With DFT (r2SCAN), we obtain for 5M martensite GaMnNi2 a ΔHf of -0.39 eV/atom. Measurements on GaMnNi2 (Fm-3m) find a formation enthalpy of -119 kJ/mol, or -0.309 eV per atom (give or take 0.04, by high-temperature direct reaction calorimetry).
With DFT (r2SCAN), we obtain for orthorhombic In5Sc3Sn4 (space group #47) a ΔHf of -0.33 eV/atom.
Calculations on monoclinic Gd4N2SSe2 (space group #12) with r2SCAN+rVV10 yield a ΔHf of -2.13 eV/atom.
With DFT (r2SCAN), we obtain for trigonal Ba4Rb2S5 (space group #164) (spin-unpolarized) a ΔHf of -2.04 eV/atom.
Calculations on orthorhombic K2Sn4Sr (space group #63) with DFT (r2SCAN) yield a ΔHf of -0.31 eV/atom.
Calculations on Sillén-type BaBiBrO2 (space group #63) with vdW-DF3-opt2 yield a ΔHf of -2.09 eV/atom.
With r2SCAN+rVV10, we obtain for CsKAgSb (space group Pnma) a ΔHf of -0.49 eV/atom.
Calculations on Na2V3O7 (space group P-3) with r2SCAN+U yield a ΔHf of -2.42 eV/atom.